Within WC, SrS2 [I4/mmm, #139] is found to have a me* of 0.80 m0. Within PBEsol, WC [P6_3mc, #186] is found to have an average volume per atom of 12.5 A^3/atom. When WC (P-6m2) is measured, the volume is 10.38 Å³/atom (300 K, diffraction). SrPbTi2O6 [Pmm2, #25] was studied in r2SCAN, where its computed band-gap energy equals 2.47 eV. As measured, Pb0.5Sr0.5TiO3 (alloy) has an optical gap of 3.55 eV (film). CuAu-ordered Al0.5In0.5As [P-4m2, #115] was studied in PBEsol+D3, where its hole effective mass (harmonic mean over directions) equals 0.125 m0. ideal β-cristobalite GeO2 (in the TiO2 lattice) was studied in LDA (remark: without LO-TO splitting), where its highest phonon wavenumber at q = 0 (without LO–TO splitting) equals 854 cm⁻¹. Measurements on unstrained GeO2 (rutile, P42/mnm) find a highest zone-centre phonon of 870 cm⁻¹ (B2g Raman). CsFe12Zn [Fm-3c, #226] was studied in PBE, where its formation enthalpy equals 0.47 eV per atom. 4H-Ge [P6_3/mmc, #194] (biaxial ε∥ = +0.75%, (10-10) plane) was studied in PBEsol, where its c equals 13.26 Å, its ρ equals 5.187 g/cc, its ⟨dNN⟩ equals 2.464 Å, its shortest Ge nearest-neighbour distance equals 2.464 Å, its maximum first-shell Ge–neighbour separation r_max equals 2.492 Å and its out-of-plane strain ε⊥ for the (10-10) orientation equals -0.384 %. When unstrained Ge (4-layer polytype, P63/mmc) is measured, a = 3.99, c = 13.107 Å (powder X-ray diffraction refinement). When unstrained Ge (cubic, Fd-3m) is measured, the density is 5.323 g/cm³ (298 K). Within PBE, Mn3Ga [P2_1/m, #11] (biaxial ε∥ = +1%, (010) plane) is found to have an average volume per atom of 12.6 A^3/atom. Within MACE-MPA-0 (machine-learned potential), LuAg2GaO4 [P1, #1] is found to have a polycrystalline shear modulus in the Voigt-Reuss-Hill approximation of 40.61 GPa, a modulus of elasticity (Hill average) of 109.7 GPa, a highest Gamma-point phonon wavenumber of the calculated cell of 599.0 cm⁻¹ and a configurational energy (C2/m ordering taken as zero) of -7.453 meV atom⁻¹. Within PBE, Ni3Pd [Fm-3m, #225] is found to have a lowest ω_opt(Γ) (< 0 if imaginary) of 164.3 cm⁻¹. Co2CS [Pmn2_1, #31] (biaxial ε∥ = -1%, (010) plane) was studied in PBE, where its density of states N(E) averaged over approximately EF ± 0.2 eV equals 0.745 states/eV per atom, its total energy per atom referenced to zero strain equals 2.408 meV atom⁻¹ and its half-trace of the in-plane stress tensor (compression negative) equals -3.366 GPa. Within r2SCAN+D3(BJ), MoSeTe [P-3m1, #164] is found to have an average volume per atom of 22.9 A^3/atom.